DFT results

Crystal; Symmetry; Functional; Atomic volume [Å³ per atom]; experiment
Ti₂SrBa₂O₇; I4/mmm, no. 139; r2SCAN; 13.9; -
CaLaZn4; Imm2; r2SCAN; 21.6; -
LuLiCs₂Sb₂; Ibam, no. 72; r²SCAN+rVV10; 37.9; -
RbSb; P2₁/c, no. 14; r²SCAN+rVV10; 41.4; volume 41.24 Å³/atom (293 K, diffraction)
Fe₁₀YSi₂; Immm, no. 71; r2SCAN; 12.9; -
Ga₇Ni₄La₃; C2/m, no. 12; r2SCAN; 18.2; -
NiCo₅; P6̄2m, no. 189; r2SCAN; 10.6; -
Ga₃AgCu₄Ca₂; P4̄m2, no. 115; r2SCAN; 17.8; -
CaAgAu2Zn2; P-3m1; r2SCAN; 19.1; -
C₆H₁₈Cl₄P₂W; P2₁/c, no. 14; r²SCAN+rVV10; 11.5; volume 11.71 Å³/atom (100 K, diffraction)
ordered Sn₀.₂₅Ge₀.₇₅Se; Pmn2₁, no. 31; r²SCAN+rVV10; 30.4; -
GaAu₂Cu₅; I4/mmm, no. 139; r2SCAN; 13.3; -